hexagonal lanthanum oxide by PBEsol (remark: without LO-TO splitting) → highest optical phonon frequency at Γ 439 1/cm; vs experiment: highest zone-centre phonon = 408 cm⁻¹ (single crystal, Raman spectroscopy)
In<sub>7</sub>N<sub>5</sub>As<sub>2</sub> (R3m) by PET-OMAD-S (machine-learned potential) (remark: without LO-TO splitting) → highest optical phonon frequency at Γ 552 1/cm
InZr<sub>3</sub>Hf<sub>2</sub> (P-6m2) by PET-OMat-S (machine-learned potential) (remark: without LO-TO splitting) → highest optical phonon frequency at Γ 181 1/cm
Al<sub>2</sub>SeS (P-3m1), at the lattice parameters of Ga<sub>2</sub>SeS by PBE+D3(BJ) (remark: without LO-TO splitting) → highest optical phonon frequency at Γ 474 1/cm
B2 RuNb (Pm-3m) by PET-OMat-S (machine-learned potential) (remark: without LO-TO splitting) → highest optical phonon frequency at Γ 130 1/cm
CaRu2ZrO6 (R32) by MACE-MPA-0 (machine-learned potential) (remark: without LO-TO splitting) → highest optical phonon frequency at Γ 591 1/cm
YAlO<sub>3</sub> (yttrium orthoaluminate) (R3) by MACE-MPA-0 (machine-learned potential) (remark: without LO-TO splitting) → highest optical phonon frequency at Γ 670 1/cm
rock-salt yttrium arsenide, pressure: 4.5 GPa by PBE (remark: without LO-TO splitting) → highest optical phonon frequency at Γ 198 1/cm